Computed values

| Compound | Space group | Case | measured | Functional | Result |
|---|---|---|---|---|---|
| InGa2P3 | Cm, monoclinic | +2.25% strain along the [100] axis, no transverse cell relaxation | - | LDA | harmonic average of the effective mass of holes over crystal directions 0.196 m_0; strain energy 4.930 meV per atom; uniaxial normal stress (compression negative) 3.231 GPa |
| TlP | - | sheet | - | GGA-PBEsol | E_vac − E_F 5.34 eV |
| Ag2Mn2AsSb | P4mm, tetragonal | - | - | GGA-PBEsol | formation energy 0.16 eV/atom |
| ordered CdS0.8Se0.2 | Cm, monoclinic | - | - | HSE06@PBE | calculated VBM–CBM gap 1.74 eV |
| SnGeBi4Te8 | - | sheet | - | optB88-vdW | calculated VBM–CBM gap 0.23 eV |
| Cu2InGaO4 | P-3m1, trigonal | uniaxially strained by +2% along [0001] | - | GW (G₀W₀@PBEsol) | calculated min. direct gap 2.115 eV |
| silica (SiO2) | Fd-3m, cubic | - | SiO2 (P42/mnm): optical gap 8.75 eV (single crystal, 290 K, optical absorption threshold) | GGA-PBE | calculated min. direct gap 5.374 eV |
| CdFe2O4 | I41/amd | - | - | GGA-PBEsol | cell volume per atom 11.6 Å^3/atom |